First-principles data

cubic perovskite potassium nickel trifluoride
functional: SevenNet-0 (machine-learned potential)
bulk modulus K: 70 GPa
measured: bulk modulus = 85.1 GPa (adiabatic)

tetragonal tin(II) selenide (SnSe) (P4<sub>2</sub>/mmc)
functional: PET-OMat-S (machine-learned potential)
bulk modulus K: 32 GPa
measured: SnSe (alpha-SnSe, GeS type, orthorhombic Pnma): bulk modulus = 31.1 GPa (synchrotron powder XRD in DAC)

Ti (P6/mmm)
functional: DFT-PBEsol
bulk modulus K: 121 GPa
measured: bulk modulus = 111 GPa (polycrystal, resonant ultrasound)

orthorhombic NaLiAl<sub>2</sub>S<sub>4</sub> (C222<sub>1</sub>)
functional: MACE-MPA-0 (machine-learned potential)
bulk modulus K: 37 GPa

tetragonal TaNbC<sub>2</sub> (P4/mmm)
functional: PET-OMat-S (machine-learned potential)
bulk modulus K: 300 GPa

rhombohedral LiAu<sub>3</sub>O<sub>2</sub> (R-3m)
functional: DFT (LDA)
bulk modulus K: 117 GPa

tetragonal tantalum pentafluoride (TaF<sub>5</sub>) (I4/m)
functional: DFT (LDA)
bulk modulus K: 43 GPa

cubic Sn<sub>7</sub>Si (P-43m)
functional: DFT (LDA)
bulk modulus K: 50 GPa

orthorhombic TaIrO<sub>4</sub> (Pmn2<sub>1</sub>)
functional: SevenNet-0 (machine-learned potential)
bulk modulus K: 206 GPa

tetragonal CsKCdSe<sub>2</sub> (P-4m2), on the lattice of CsKMgSe2
functional: vdW-DF-C09
bulk modulus K: 31 GPa

orthorhombic BaCa<sub>2</sub>Ti<sub>3</sub>O<sub>9</sub> (Cmmm)
functional: rigid-ion Morse (force field)
bulk modulus K: 172 GPa

monoclinic GeSi<sub>4</sub> (C2/m)
functional: GFN1-xTB (tight binding)
bulk modulus K: 83 GPa

wurtzite GaAs (P63mc)
functional: RPBE+D3
bulk modulus K: 66 GPa
measured: GaAs (F-43m): bulk modulus = 76 GPa (polycrystal, 298 K)

MgCd2SeTe2 (P3m1)
functional: DFT-PBEsol
bulk modulus K: 42 GPa

tetragonal Fe<sub>6</sub>PtCu (P4/mmm)
functional: PET-OMat-S (machine-learned potential)
bulk modulus K: 137 GPa

Sr2PbTiO6 (P4/mmm)
functional: DFT-PBEsol
bulk modulus K: 151 GPa

orthorhombic SrEuAl<sub>8</sub> (Cmmm)
functional: PET-OMat-S (machine-learned potential)
bulk modulus K: 56 GPa

YGa2AlN4 (P-42m)
functional: SevenNet-l3i5 (machine-learned potential)
bulk modulus K: 154 GPa

tetragonal niobium digermanide (NbGe<sub>2</sub>) (I4/mmm), started as MoSi2 type
functional: PET-OMAD-S (machine-learned potential)
bulk modulus K: 138 GPa

CsTlI3 (Pm-3m, No. 221)
functional: DFT-PBEsol
bulk modulus K: 21 GPa

Ca2Cl3Br (P3m1)
functional: PBE+D3(BJ)
bulk modulus K: 17 GPa

cubic Al<sub>4</sub>P<sub>3</sub>N (P-43m)
functional: PBE+D3
bulk modulus K: 103 GPa

trigonal GeSi<sub>4</sub>C<sub>4</sub>Sn (P3m1)
functional: PET-OMat-S (machine-learned potential)
bulk modulus K: 141 GPa

tetragonal RbSr<sub>3</sub>AsSe<sub>2</sub> (P4/mmm)
functional: vdW-DF-cx
bulk modulus K: 34 GPa